Relaxed structures from a DFT study of interstitial Au in ZrSiO4 (I41/amd)

They can include metastable forms and reference structures, such as a clean host or a free molecule. Learned potentials proposed many of the starting structures, and made any amorphous part.

A periodic cell (AuO168Si42Zr42, charge +4, atomic moments summing to 0.9 μB), relaxed in r2SCAN:
253
Lattice="-13.2452 0 5.988 -6.6226 -13.2452 0 3.3113 3.3113 14.9701" pbc="T T T"
O -4.531 -8.289 0.33
Si -3.31 -4.939 0.741
O -6.775 -10.342 1.082
O -6.913 -12.83 1.254
O -9.904 -12.808 1.817
O -3.306 -6.159 1.815
O -3.315 -3.724 1.82
Si -6.859 -11.429 2.221
Si -6.627 -4.942 2.255
Zr -3.391 -1.653 2.265
O -1.234 -1.717 2.646
O -7.837 -8.297 2.673
O -5.401 -8.306 2.652
O -5.437 -1.639 2.681
O -12.026 -11.604 3.301
O -7.845 -4.951 3.33
O -5.404 -4.961 3.323
O -7.861 -11.473 3.421
Si -6.611 -8.295 3.741
Zr -9.935 -4.978 3.749
Zr -3.315 -4.945 3.749
Si -6.656 -1.66 3.75
Zr -9.982 -11.576 3.753
O -9.951 -9.507 4.163
O -9.935 -7.063 4.167
O -3.323 -7.043 4.158
O -3.317 -2.858 4.163
O -10.011 -2.846 4.223
O -3.291 -0.424 4.161
O -0.004 -0.384 4.746
O -6.549 -9.553 4.78
O -13.22 -9.522 4.805
O -13.248 -7.092 4.806
O -6.622 -7.084 4.818
O -6.62 -2.875 4.825
O -6.647 -0.44 4.824
Zr -13.195 -11.595 5.214
Si -9.933 -8.287 5.236
Zr -13.249 -5.047 5.206
Zr -6.618 -4.979 5.239
Si -9.883 -1.608 5.237
Si -3.281 -1.643 5.239
Zr -6.685 -11.586 5.355
O -15.273 -11.454 5.563
O -11.15 -11.606 5.667
O -8.727 -11.601 5.698
O -11.166 -4.99 5.671
O -8.719 -4.978 5.665
O -4.53 -4.96 5.662
O -2.092 -4.955 5.655
O -17.761 -11.543 5.839
O -15.339 -8.291 6.301
O -11.149 -8.291 6.313
O -8.702 -8.312 6.295
O -4.542 -8.254 6.316
O -4.501 -1.641 6.305
O -2.052 -1.645 6.296
O -11.186 -1.495 6.335
O -8.716 -1.719 6.351
Si -16.353 -11.385 6.697
Zr -13.238 -8.308 6.734
Zr -6.622 -8.26 6.748
Si -9.938 -5.029 6.727
Si -3.308 -4.961 6.734
Zr -13.479 -1.865 6.664
Zr -6.544 -1.675 6.722
Si -9.947 -11.607 6.762
O -13.243 -10.395 7.163
O -6.626 -10.381 7.174
O -13.25 -6.226 7.152
O -6.631 -6.184 7.158
O -13.238 -3.804 7.155
O -6.618 -3.747 7.162
O -6.638 0.417 7.163
O 0.009 0.438 7.17
Au -11.57 0.17 7.498
O -9.625 0.459 7.699
O -9.945 -10.387 7.818
O -9.927 -6.223 7.814
O -3.311 -6.18 7.805
O -9.955 -3.794 7.805
O -3.302 -3.739 7.803
O -3.312 0.418 7.819
O -16.414 -10.329 7.876
Si -13.203 -11.611 8.235
Zr -9.936 -8.313 8.231
Zr -3.317 -8.265 8.225
Zr -16.549 -8.201 8.234
Si -13.243 -5.031 8.242
Si -6.622 -4.968 8.236
Zr -3.264 -1.663 8.246
Zr -9.705 -1.866 8.326
Si 0.002 1.65 8.261
O -14.47 -8.283 8.658
O -12.029 -8.301 8.654
O -7.845 -8.284 8.651
O -5.406 -8.273 8.66
O -12.011 -1.703 8.67
O -7.751 -1.69 8.684
O -5.347 -1.654 8.652
O -1.187 -1.656 8.653
O -18.599 -11.678 8.916
O -14.428 -11.613 9.323
O -12.002 -11.606 9.312
O -14.464 -4.979 9.302
O -12.017 -4.985 9.299
O -7.851 -4.954 9.3
O -5.404 -4.974 9.306
O -1.22 1.646 9.316
O 1.22 1.659 9.321
Si -13.247 -8.293 9.728
Si -6.629 -8.278 9.728
Zr -3.307 -4.958 9.719
Si -13.296 -1.658 9.742
Si 0.029 -1.65 9.731
Zr -3.298 1.64 9.744
Zr -16.41 -11.508 9.815
Zr -9.928 -5.047 9.76
Si -6.52 -1.66 9.762
O -9.921 -0.445 10.08
O -16.574 -9.482 10.178
O -9.938 -9.519 10.155
O -9.943 -7.088 10.154
O -3.287 -7.051 10.153
O -9.868 -2.892 10.175
O -3.295 -2.873 10.156
O -3.289 -0.44 10.162
O -13.259 -9.514 10.799
O -6.63 -9.495 10.804
O -13.245 -7.068 10.796
O -6.64 -7.059 10.802
O -13.232 -2.87 10.794
O -6.576 -2.878 10.818
O -6.581 -0.43 10.807
O 0.024 -0.433 10.803
Si -9.954 -8.306 11.227
Si -3.294 -8.274 11.207
Si -16.569 -8.244 11.238
Zr -13.246 -4.99 11.228
Zr -6.614 -4.969 11.229
Si -3.297 -1.658 11.234
Si -9.917 -1.628 11.223
Zr -0.006 1.655 11.231
Zr -6.57 1.653 11.256
O -17.779 -11.6 11.575
O -11.148 -4.969 11.64
O -8.711 -4.993 11.648
O -4.525 -4.95 11.644
O -2.082 -4.941 11.638
O -15.344 -11.578 11.661
O -4.522 1.651 11.656
O -2.089 1.659 11.66
O 2.086 1.684 11.669
O -15.345 -8.263 12.295
O -11.171 -8.289 12.294
O -8.735 -8.284 12.298
O -4.532 -8.263 12.277
O -4.518 -1.651 12.307
O -2.081 -1.656 12.307
O -11.153 -1.631 12.263
O -8.701 -1.611 12.289
Si -16.594 -11.585 12.721
Zr -13.255 -8.279 12.716
Zr -6.677 -8.273 12.697
Si -9.931 -4.965 12.722
Si -3.301 -4.926 12.702
Zr -13.22 -1.678 12.742
Zr -6.605 -1.659 12.74
Zr -0.001 -1.657 12.72
Si -3.307 1.662 12.731
O -13.253 -10.372 13.149
O -6.657 -10.36 13.148
O -13.247 -6.185 13.137
O -13.233 -3.749 13.137
O -6.632 -3.748 13.146
O -6.628 0.441 13.149
O -0.042 0.437 13.143
O -6.608 -6.193 13.151
O -16.603 -10.363 13.779
O -9.953 -10.365 13.797
O -9.941 -6.181 13.795
O -3.298 -6.163 13.761
O -9.925 -3.733 13.778
O -3.302 -3.729 13.8
O -9.971 0.441 13.783
O -3.319 0.446 13.803
Zr -3.423 -8.197 14.104
Zr -9.954 -8.272 14.21
Si -13.24 -4.969 14.214
Si -6.623 -4.965 14.218
Zr -9.915 -1.652 14.221
Zr -3.307 -1.629 14.223
Si -6.645 1.657 14.223
Si -0.099 1.658 14.196
O -14.475 -8.282 14.631
O -12.033 -8.278 14.636
O -7.86 -8.28 14.638
O -5.426 -8.298 14.622
O -12.005 -1.655 14.634
O -1.218 -1.646 14.646
O -7.836 -1.643 14.652
O -5.399 -1.643 14.656
O -14.459 -4.962 15.286
O -12.023 -4.963 15.288
O -7.838 -4.97 15.294
O -5.399 -4.949 15.288
O 1.13 1.627 15.274
O -7.865 1.656 15.295
O -5.435 1.658 15.305
O -1.274 1.672 15.304
Si -13.256 -8.279 15.693
Si -6.651 -8.28 15.707
Zr -9.933 -4.963 15.708
Zr -3.321 -4.891 15.705
Si -6.618 -1.645 15.729
Zr -9.948 1.66 15.719
Zr -3.358 1.663 15.715
O -16.543 -9.497 16.139
O -9.938 -9.502 16.129
O -9.922 -7.057 16.127
O -9.927 -2.871 16.133
O -9.928 -0.424 16.149
O -3.312 -2.854 16.154
O -3.316 -0.416 16.152
O -13.26 -9.492 16.782
O -13.251 -7.062 16.776
O -6.605 -7.067 16.784
O -13.229 -2.87 16.788
O -6.615 -2.866 16.801
O -6.63 -0.428 16.814
Si -9.928 -8.278 17.183
Zr -6.627 -4.956 17.208
Zr -13.245 -4.945 17.194
Si -9.93 -1.656 17.208
Zr -6.647 1.653 17.204
O -11.161 -4.996 17.639
O -8.713 -4.975 17.628
O -8.713 1.69 17.668
O -4.574 1.65 17.663
O -11.144 -8.283 18.25
O -15.345 -8.286 18.32
O -11.147 -1.672 18.287
O -8.716 -1.663 18.293
Zr -13.201 -8.25 18.618
Si -9.932 -4.996 18.697
Si -9.941 1.682 18.72
O -13.294 -6.207 19.149
O -13.242 -3.75 19.13
O -6.586 2.945 19.187
O -9.966 0.426 19.778
O -9.949 2.872 19.846
Si -13.253 -4.962 20.202
O -12.016 -1.633 20.634

A periodic cell (AuO168Si42Zr42, charge -5), relaxed in r2SCAN:
253
Lattice="-13.2452 0 5.988 -6.6226 -13.2452 0 3.3113 3.3113 14.9701" pbc="T T T"
O -4.518 -8.194 0.304
Si -3.316 -4.937 0.747
O -7.908 -12.337 1.094
O -6.711 -10.192 1.26
O -3.311 -6.146 1.829
O -3.315 -3.723 1.819
O -10.123 -12.819 1.872
Si -6.744 -11.593 2.182
Si -6.621 -4.944 2.243
Zr -3.314 -1.601 2.241
O -7.853 -8.18 2.693
O -5.406 -8.191 2.693
O -5.41 -1.69 2.665
O -1.214 -1.646 2.68
O -12.027 -11.538 3.336
O -7.84 -4.968 3.311
O -5.403 -4.933 3.317
O -7.863 -11.585 3.437
O -5.544 -11.271 3.444
Zr -9.931 -11.594 3.744
Zr -9.933 -4.988 3.72
Zr -3.306 -4.948 3.736
Si -6.631 -1.656 3.729
Si -6.628 -8.227 3.754
O -9.817 -2.91 4.085
O -9.932 -9.493 4.162
O -9.942 -7.064 4.17
O -3.292 -7.008 4.211
O -3.293 -2.876 4.175
O -3.328 -0.438 4.199
O -13.244 -9.486 4.812
O -13.227 -7.049 4.802
O -6.61 -7.004 4.83
O -6.646 -2.871 4.803
O 0.069 -0.469 4.788
O -6.609 -0.435 4.786
O -6.688 -9.406 4.871
Zr -13.25 -11.591 5.237
Zr -6.611 -11.552 5.212
Si -9.947 -8.283 5.24
Zr -13.249 -4.977 5.24
Si -9.961 -1.744 5.223
Zr -6.624 -4.941 5.25
Si -3.311 -1.664 5.25
O -15.318 -11.594 5.549
O -17.636 -11.271 5.542
O -11.154 -11.541 5.647
O -11.149 -5.03 5.64
O -8.721 -11.586 5.72
O -8.716 -4.983 5.665
O -2.088 -4.956 5.679
O -4.532 -4.942 5.672
O -11.175 -2.158 6.182
O -11.169 -8.308 6.311
O -8.736 -8.272 6.323
O -15.313 -8.185 6.293
O -4.522 -8.248 6.33
O -8.731 -1.655 6.292
O -4.531 -1.704 6.316
O -2.099 -1.631 6.33
Si -9.968 -11.588 6.741
Zr -6.624 -8.267 6.739
Si -9.945 -5.016 6.727
Si -3.311 -4.959 6.74
Zr -6.63 -1.603 6.733
Si -16.436 -11.598 6.806
Zr -13.264 -8.342 6.757
Zr -13.259 -1.752 6.755
O -13.258 -3.851 7.128
O -6.437 0.418 7.111
O -13.4 -10.41 7.16
O -6.633 -10.352 7.18
O -13.237 -6.249 7.179
O -6.621 -6.173 7.172
O -6.617 -3.738 7.155
O -0.007 0.429 7.175
Au -11.595 0.263 7.477
O -16.467 -10.195 7.727
O -9.994 -10.374 7.827
O -9.947 -6.237 7.798
O -3.307 -6.179 7.808
O -9.923 -3.844 7.84
O -3.297 -3.746 7.819
O -3.364 0.428 7.803
O -15.274 -12.342 7.896
Si -13.618 -11.676 8.233
Si -6.675 -11.587 8.235
Zr -16.562 -8.254 8.25
Zr -9.94 -8.291 8.241
Zr -3.282 -8.287 8.236
Si -13.236 -5.024 8.241
Si -6.617 -4.948 8.233
Zr -9.929 -1.746 8.2
Zr -3.315 -1.649 8.233
O -7.844 -8.267 8.64
O -7.792 -1.665 8.632
O -14.455 -8.261 8.703
O -12.021 -8.298 8.673
O -5.39 -8.261 8.67
O -5.369 -1.672 8.684
O -1.222 -1.643 8.662
O -12.015 -2.139 8.78
O -12.18 -11.673 9.262
O -14.461 -4.968 9.309
O -12.029 -5.022 9.331
O -7.836 -4.957 9.303
O -5.392 -4.948 9.3
O -1.288 1.645 9.287
O 1.168 1.666 9.317
Zr -16.612 -11.545 9.558
O -14.452 -11.16 9.604
Zr -10.085 -11.594 9.699
Si -6.627 -8.267 9.721
Zr -9.934 -4.961 9.735
Zr -3.3 -4.973 9.734
Si -13.231 -1.729 9.738
Si -6.609 -1.644 9.729
Si 0.001 -1.642 9.724
Si -13.228 -8.269 9.761
O -3.251 -7.054 10.133
O -9.93 -0.422 10.093
O -3.322 -0.431 10.148
O -16.601 -9.45 10.158
O -9.947 -9.496 10.172
O -9.916 -7.06 10.165
O -9.863 -2.899 10.207
O -3.297 -2.872 10.165
O -6.686 -9.504 10.756
O -13.242 -7.028 10.814
O -6.662 -7.026 10.761
O -6.619 -2.862 10.806
O -6.65 -0.428 10.805
O 0.005 -0.424 10.795
O -13.114 -9.416 10.903
O -13.37 -2.892 10.879
Zr -13.283 -11.534 11.243
Si -16.549 -8.259 11.239
Si -9.922 -8.274 11.247
Si -3.291 -8.282 11.218
Zr -13.249 -4.962 11.248
Zr -6.632 -4.946 11.22
Si -9.925 -1.615 11.195
Si -3.313 -1.644 11.224
Zr -0.041 1.689 11.211
O -4.524 -4.972 11.646
O -8.725 -4.949 11.637
O -2.083 -4.945 11.64
O -4.543 1.669 11.637
O 2.073 1.712 11.639
O -17.771 -11.606 11.657
O -11.159 -4.964 11.673
O -2.109 1.654 11.653
O -15.265 -11.636 11.844
O -4.607 -8.313 12.104
O -15.322 -8.284 12.312
O -8.697 -8.273 12.314
O -11.115 -8.232 12.338
O -11.148 -1.648 12.279
O -8.725 -1.59 12.303
O -4.535 -1.635 12.288
O -2.092 -1.624 12.292
Zr -6.585 -8.224 12.712
Si -9.925 -4.958 12.726
Si -3.299 -4.952 12.721
Zr -13.243 -1.632 12.711
Zr -6.632 -1.62 12.713
Zr 0 -1.63 12.714
Si -9.956 1.646 12.735
Si -3.327 1.669 12.714
Zr -13.188 -8.266 12.76
O -6.616 -10.363 13.134
O -6.727 -6.091 13.067
O -0.017 0.447 13.136
O -13.208 -10.349 13.201
O -13.238 -6.168 13.162
O -13.227 -3.729 13.179
O -6.629 -3.695 13.152
O -6.576 0.423 13.199
O -16.615 -10.37 13.813
O -9.947 -10.36 13.791
O -9.893 -6.171 13.805
O -3.26 -6.141 13.802
O -9.922 -3.735 13.792
O -3.317 -3.696 13.751
O -10.012 0.441 13.842
O -3.35 0.448 13.787
Si -13.23 -4.952 14.234
Si -6.627 -4.937 14.202
Zr -9.939 -1.633 14.21
Zr -3.32 -1.638 14.218
Si -6.63 1.658 14.241
Si -0.028 1.669 14.211
Zr -9.78 -8.277 14.255
O -5.412 -7.854 14.349
Zr -3.257 -8.243 14.399
O -14.418 -8.266 14.642
O -12.022 -1.655 14.644
O -7.853 -1.656 14.643
O -5.405 -1.663 14.645
O -1.227 -1.62 14.645
O -7.687 -8.354 14.691
O -11.962 -8.258 14.677
O -14.453 -4.953 15.297
O -12.005 -4.962 15.297
O -7.832 -4.961 15.293
O -5.402 -4.927 15.262
O -7.867 1.645 15.294
O -1.267 1.645 15.26
O -5.417 1.663 15.32
O 1.157 1.653 15.308
Si -6.249 -8.358 15.721
Si -13.2 -8.275 15.727
Zr -9.91 -4.959 15.72
Zr -3.291 -4.943 15.708
Si -6.629 -1.667 15.71
Zr -9.97 1.673 15.726
Zr -3.324 1.675 15.718
O -16.484 -9.49 16.105
O -9.887 -9.492 16.144
O -9.868 -7.046 16.134
O -9.92 -2.867 16.136
O -3.303 -2.833 16.127
O -3.329 -0.411 16.144
O -9.95 -0.43 16.153
O -13.245 -9.506 16.783
O -6.467 -7.087 16.79
O -13.239 -7.039 16.782
O -13.245 -2.863 16.779
O -6.629 -2.884 16.785
O -6.638 -0.442 16.765
Si -9.902 -8.265 17.213
Zr -13.226 -4.958 17.222
Zr -6.588 -5.021 17.2
Si -9.936 -1.652 17.214
Zr -6.644 1.666 17.227
O -8.691 -4.973 17.637
O -11.119 -4.942 17.623
O -4.535 1.691 17.628
O -8.742 1.656 17.658
O -11.149 -8.271 18.234
O -15.345 -8.287 18.286
O -11.163 -1.682 18.273
O -8.714 -1.649 18.278
Zr -13.259 -8.249 18.744
Si -9.911 -4.959 18.711
Si -9.971 1.686 18.735
O -13.164 -6.097 19.086
O -13.254 -3.697 19.124
O -6.707 2.832 19.161
O -10.031 0.4 19.724
O -9.959 2.882 19.837
Si -13.227 -4.918 20.204
O -12.039 -1.654 20.623

A periodic cell (AuO168Si42Zr42, charge -4, atomic moments summing to 0.8 μB), relaxed in r2SCAN:
253
Lattice="-13.2452 0 5.988 -6.6226 -13.2452 0 3.3113 3.3113 14.9701" pbc="T T T"
O -4.521 -8.208 0.307
Si -3.317 -4.945 0.748
O -7.9 -12.353 1.078
O -6.65 -10.249 1.218
O -3.308 -6.159 1.825
O -3.319 -3.731 1.821
O -10.119 -12.823 1.873
Si -6.756 -11.613 2.186
Si -6.622 -4.95 2.242
Zr -3.33 -1.606 2.246
O -7.842 -8.217 2.681
O -5.401 -8.206 2.689
O -5.417 -1.691 2.664
O -1.22 -1.645 2.675
O -12.026 -11.541 3.334
O -7.841 -4.963 3.312
O -5.403 -4.939 3.316
O -7.866 -11.573 3.432
O -5.53 -11.29 3.439
Zr -9.937 -11.592 3.747
Zr -9.931 -4.983 3.725
Zr -3.307 -4.95 3.734
Si -6.636 -1.659 3.73
Si -6.624 -8.236 3.753
O -9.848 -2.901 4.108
O -9.933 -9.489 4.163
O -9.935 -7.061 4.171
O -3.295 -7.013 4.199
O -3.295 -2.875 4.172
O -3.326 -0.438 4.197
O -13.239 -9.487 4.815
O -13.235 -7.053 4.807
O -6.615 -7.008 4.822
O -6.643 -2.871 4.806
O 0.054 -0.456 4.79
O -6.612 -0.436 4.785
O -6.678 -9.41 4.872
Zr -13.244 -11.591 5.234
Zr -6.619 -11.548 5.214
Si -9.944 -8.279 5.242
Zr -13.251 -4.981 5.241
Zr -6.622 -4.944 5.248
Si -9.956 -1.72 5.229
Si -3.306 -1.664 5.248
O -17.648 -11.289 5.544
O -15.314 -11.582 5.553
O -11.154 -11.542 5.649
O -8.723 -11.582 5.717
O -11.151 -5.004 5.651
O -8.715 -4.979 5.665
O -2.087 -4.953 5.675
O -4.529 -4.946 5.671
O -11.177 -2.04 6.222
O -11.167 -8.298 6.312
O -8.734 -8.27 6.327
O -15.323 -8.22 6.306
O -4.52 -8.241 6.331
O -8.724 -1.651 6.298
O -4.524 -1.701 6.315
O -2.092 -1.637 6.325
Si -9.966 -11.584 6.742
Zr -6.624 -8.265 6.741
Si -9.94 -5.002 6.731
Si -3.308 -4.957 6.739
Zr -13.305 -1.74 6.745
Zr -6.614 -1.607 6.729
Si -16.425 -11.617 6.8
Zr -13.262 -8.341 6.756
O -13.265 -3.83 7.13
O -6.441 0.417 7.109
O -13.398 -10.411 7.156
O -6.637 -10.349 7.182
O -13.241 -6.238 7.176
O -6.621 -6.173 7.169
O -6.614 -3.738 7.155
O -0.013 0.433 7.176
Au -11.595 0.266 7.479
O -9.995 -10.371 7.827
O -16.528 -10.251 7.767
O -9.946 -6.222 7.803
O -3.302 -6.176 7.809
O -9.913 -3.82 7.837
O -3.295 -3.743 7.817
O -3.357 0.431 7.804
O -15.283 -12.357 7.911
Si -13.611 -11.675 8.229
Si -6.673 -11.583 8.236
Zr -16.562 -8.268 8.248
Zr -9.939 -8.287 8.242
Zr -3.283 -8.28 8.234
Si -13.24 -5.012 8.238
Si -6.614 -4.948 8.232
Zr -9.884 -1.732 8.214
Zr -3.306 -1.647 8.233
O -7.781 -1.675 8.638
O -14.459 -8.267 8.703
O -12.024 -8.293 8.667
O -7.843 -8.264 8.652
O -5.39 -8.262 8.662
O -12.012 -2.029 8.742
O -5.362 -1.667 8.682
O -1.217 -1.644 8.661
O -12.181 -11.676 9.264
O -14.461 -4.965 9.308
O -12.026 -4.994 9.32
O -7.832 -4.958 9.305
O -5.39 -4.946 9.298
O -1.283 1.655 9.294
O 1.175 1.665 9.313
Zr -16.583 -11.537 9.638
O -14.444 -11.135 9.588
Zr -10.08 -11.591 9.7
Si -6.618 -8.266 9.723
Zr -9.932 -4.962 9.735
Zr -3.298 -4.965 9.731
Si -13.234 -1.707 9.733
Si -6.594 -1.642 9.733
Si 0.006 -1.64 9.725
Si -13.228 -8.266 9.76
O -3.272 -7.052 10.14
O -9.926 -0.423 10.094
O -3.317 -0.426 10.15
O -16.598 -9.451 10.171
O -9.949 -9.493 10.17
O -9.918 -7.057 10.165
O -9.869 -2.887 10.191
O -3.295 -2.867 10.162
O -6.651 -9.496 10.769
O -13.237 -7.02 10.807
O -6.629 -7.03 10.772
O -6.608 -2.858 10.81
O -6.652 -0.423 10.803
O 0.007 -0.422 10.795
O -13.111 -9.411 10.903
O -13.338 -2.884 10.858
Zr -13.28 -11.529 11.235
Si -9.921 -8.272 11.246
Si -3.285 -8.282 11.217
Si -16.547 -8.248 11.242
Zr -13.247 -4.956 11.243
Zr -6.628 -4.942 11.221
Si -9.924 -1.617 11.2
Si -3.311 -1.641 11.224
Zr -0.041 1.687 11.212
O -4.522 -4.96 11.646
O -8.724 -4.942 11.633
O -2.081 -4.936 11.636
O -4.548 1.671 11.637
O 2.072 1.703 11.644
O -17.788 -11.604 11.669
O -11.155 -4.96 11.668
O -2.112 1.661 11.652
O -15.322 -11.64 11.757
O -4.549 -8.318 12.193
O -15.319 -8.271 12.311
O -8.692 -8.272 12.31
O -11.112 -8.232 12.34
O -11.146 -1.643 12.278
O -8.721 -1.6 12.301
O -4.534 -1.632 12.289
O -2.091 -1.628 12.293
Zr -6.588 -8.222 12.721
Si -9.923 -4.957 12.725
Si -3.296 -4.94 12.715
Zr -13.241 -1.628 12.711
Zr -6.63 -1.619 12.717
Zr -0.001 -1.632 12.716
Si -9.961 1.646 12.737
Si -3.33 1.671 12.713
Zr -13.188 -8.259 12.758
O -6.613 -10.36 13.139
O -6.73 -6.089 13.065
O -0.028 0.448 13.133
O -13.241 -10.35 13.19
O -13.234 -6.163 13.159
O -13.227 -3.725 13.171
O -6.624 -3.694 13.156
O -6.611 0.434 13.187
O -16.592 -10.368 13.807
O -9.95 -10.358 13.791
O -9.89 -6.171 13.803
O -3.259 -6.14 13.787
O -9.92 -3.734 13.793
O -3.312 -3.7 13.762
O -9.991 0.441 13.838
O -3.35 0.449 13.786
Si -13.228 -4.947 14.231
Si -6.624 -4.938 14.203
Zr -9.935 -1.638 14.214
Zr -3.319 -1.637 14.22
Si -6.641 1.662 14.239
Si -0.042 1.666 14.209
Zr -9.785 -8.277 14.254
Zr -3.286 -8.232 14.317
O -5.421 -7.828 14.366
O -14.423 -8.261 14.647
O -12.018 -1.652 14.643
O -7.851 -1.655 14.647
O -5.406 -1.651 14.645
O -1.227 -1.626 14.646
O -7.685 -8.359 14.688
O -11.966 -8.261 14.67
O -14.451 -4.95 15.295
O -12.003 -4.956 15.294
O -7.827 -4.962 15.297
O -5.395 -4.939 15.261
O -7.869 1.65 15.304
O -1.273 1.646 15.263
O 1.147 1.638 15.305
O -5.421 1.662 15.31
Si -6.257 -8.359 15.726
Si -13.2 -8.272 15.726
Zr -9.909 -4.959 15.72
Zr -3.29 -4.957 15.709
Si -6.627 -1.663 15.714
Zr -9.969 1.669 15.728
Zr -3.331 1.672 15.715
O -16.507 -9.49 16.109
O -9.892 -9.494 16.145
O -9.868 -7.048 16.133
O -9.921 -2.867 16.138
O -3.307 -2.845 16.131
O -3.328 -0.417 16.141
O -9.946 -0.429 16.155
O -13.24 -9.503 16.782
O -6.469 -7.091 16.796
O -13.231 -7.036 16.779
O -13.239 -2.861 16.782
O -6.621 -2.884 16.786
O -6.639 -0.439 16.775
Si -9.902 -8.267 17.211
Zr -13.223 -4.955 17.219
Zr -6.59 -5.02 17.202
Si -9.935 -1.652 17.216
Zr -6.645 1.67 17.227
O -8.69 -4.969 17.639
O -11.119 -4.946 17.623
O -4.541 1.68 17.628
O -8.742 1.663 17.662
O -11.146 -8.268 18.237
O -15.328 -8.287 18.274
O -11.16 -1.674 18.278
O -8.714 -1.652 18.284
Zr -13.249 -8.244 18.741
Si -9.911 -4.961 18.712
Si -9.97 1.685 18.734
O -13.172 -6.101 19.084
O -13.245 -3.7 19.131
O -6.689 2.845 19.159
O -10.022 0.412 19.742
O -9.96 2.882 19.84
Si -13.23 -4.926 20.205
O -12.038 -1.651 20.625
